First-principles data

In experiments on GeTe (R3m), the shear modulus is 20 GPa (resonant ultrasound spectroscopy at room temperature), the Young's modulus is 50.9 GPa (resonant ultrasound spectroscopy at room temperature), the Poisson's ratio is 0.25 (rhombohedral, ceramic, 300 K, derived from ultrasonic sound velocities), the density is 6.14 g/cm³ and the bulk modulus is 36.7 GPa (resonant ultrasound spectroscopy at room temperature).
Q: What does r2SCAN+rVV10 give for alpha-GeTe [R3m, No. 160]?
A: The shear modulus is 28.6 GPa, the Young's modulus is 68.3 GPa, the Poisson ratio is 0.19, the density is 6.12 g/cm³, the hydrostatic bulk modulus is 33.7 GPa and the universal anisotropy index is 2.5.

In the lab, Li2MnO3 (C2/m) shows a density of 3.9 g/cm³ (monoclinic).
Q: What does r2SCAN+U give for layered Li2MnO3 [C2/m]?
A: The shear modulus is 91.3 GPa, the Young's modulus is 221 GPa, the Poisson ratio is 0.21, the density is 3.93 g/cm³, the hydrostatic bulk modulus is 125 GPa and the universal anisotropy index is 0.66.

Task: estimate the r²SCAN result for rhombohedral Y₈As₄PSe₃ [R-3m, No. 166].
Answer: shear modulus 56.4 GPa, Young's modulus 138 GPa, Poisson ratio 0.22, density 5.49 g/cm³, hydrostatic bulk modulus 83.5 GPa and universal anisotropy index 0.63

Task: estimate the r²SCAN result for tetragonal Al₃IrRh₂ [P4/mmm, No. 123].
Answer: shear modulus 122 GPa, Young's modulus 310 GPa, Poisson ratio 0.27, density 9.99 g/cm³, hydrostatic bulk modulus 227 GPa and universal anisotropy index 0.03

Q: What does r²SCAN give for monoclinic InMn₈Ti₃ [Cm, No. 8]?
A: The shear modulus is 74.9 GPa, the Young's modulus is 167 GPa, the Poisson ratio is 0.12, the density is 6.51 g/cm³, the hydrostatic bulk modulus is 72.2 GPa and the universal anisotropy index is 0.09.

Task: estimate the r2SCAN+U result for monoclinic FeMnO₄ [P2/c, No. 13].
Answer: shear modulus 94.5 GPa, Young's modulus 246 GPa, Poisson ratio 0.30, density 5.08 g/cm³, hydrostatic bulk modulus 202 GPa and universal anisotropy index 0.38

Task: estimate the r²SCAN result for rhombohedral MoW₄Ta₂ [R-3m, No. 166].
Answer: shear modulus 124 GPa, Young's modulus 324 GPa, Poisson ratio 0.31, density 17.3 g/cm³, hydrostatic bulk modulus 279 GPa and universal anisotropy index 0.17

Task: estimate the r2SCAN+U result for MgFeCrO4 [Imma].
Answer: shear modulus 75.3 GPa, Young's modulus 198 GPa, Poisson ratio 0.32, density 4.39 g/cm³, hydrostatic bulk modulus 180 GPa and universal anisotropy index 0.54

Task: estimate the r2SCAN+U result for monoclinic CrMn₂O₄ [C2/c, No. 15].
Answer: shear modulus 57.1 GPa, Young's modulus 154 GPa, Poisson ratio 0.35, density 4.88 g/cm³, hydrostatic bulk modulus 171 GPa and universal anisotropy index 0.64

Q: What does r2SCAN+rVV10 give for monoclinic C₅H₁₃Cl₃N₂Zn [P2₁, No. 4]?
A: The shear modulus is 5.5 GPa, the Young's modulus is 14.8 GPa, the Poisson ratio is 0.34, the density is 1.78 g/cm³, the hydrostatic bulk modulus is 14.6 GPa and the universal anisotropy index is 2.2.

Task: estimate the r²SCAN result for monoclinic Zn₂CuCa₈ [C2/m, No. 12].
Answer: shear modulus 11.5 GPa, Young's modulus 29.8 GPa, Poisson ratio 0.29, density 2.47 g/cm³, hydrostatic bulk modulus 23.9 GPa and universal anisotropy index 0.57

Q: What does r²SCAN give for tetragonal AgFe₂Ti₃ [P4/mmm, No. 123]?
A: The shear modulus is 56.3 GPa, the Young's modulus is 147 GPa, the Poisson ratio is 0.30, the density is 6.84 g/cm³, the hydrostatic bulk modulus is 122 GPa and the universal anisotropy index is 0.19.